| Crystal | Space group | experiment | Functional | Remark | ΔH_f [eV per atom] |
|---|---|---|---|---|---|
| YMoN3 | Cmcm | - | r2SCAN+rVV10 | doubtful: it includes the strain energy of another functional's geometry | -1.21 |
| PtK2TeSe | C2/m, No. 12 | - | DFT-HSE06 | - | -1.00 |
| Ni2Pd | P-3m1, No. 164 | - | r2SCAN+rVV10 | doubtful: it includes the strain energy of another functional's geometry | 0.07 |
| ordered Cs0.5K2.5H2F | C2/m, No. 12 | - | r2SCAN+D3(BJ)-ATM+SOC | - | -1.18 |
| GaZn2Y | P6_3/mmc, No. 194 | - | PET-OMat-S (machine-learned potential) | - | -0.39 |
| Zr5Te6 | P-3m1, No. 164 | - | DFT (LDA) | doubtful: it includes the strain energy of another functional's geometry | -0.96 |
| Ta3TiV6Cu2 | R3m | - | DFT-PBEsol | - | -0.01 |
| SnMgSr2 | Fm-3m, No. 225 | - | PET-MAD-S 1.6 (machine-learned potential) | - | -0.45 |
| SrSiO3 | Pna21 | SrSiO3 (C2/c): formation enthalpy = -3.3868 eV/atom (298 K) | r2SCAN+D3(BJ)-ATM | - | -3.22 |
| Al3Cu4Ir3 | P2/m, No. 10 | - | DFT-HSE06 | doubtful: it includes the strain energy of another functional's geometry | -0.31 |
| InMg2SrGe | I4mm, No. 107 | - | DFT-PBEsol | - | -0.41 |
| enargite-type Cu3SbS4 | - | Cu3SbS4 (I-42m): formation enthalpy = -248 kJ/mol (powder, 298 K, EMF) | DFT-r2SCAN | doubtful: it includes the strain energy of another functional's geometry | -0.31 |
| ordered Cd0.5Hg0.5BeTe2 | I-4, No. 82 | - | DFT-PBEsol | - | -0.29 |
| Cu2RuY8 | C2/m, No. 12 | - | DFT-r2SCAN | - | -0.19 |
| TaCaBa2O6 | C2/m, No. 12 | - | SevenNet-l3i5 (machine-learned potential) | - | -2.81 |
| Ni2NbTi | Imma, No. 74 | - | TM | doubtful: it includes the strain energy of another functional's geometry | -0.24 |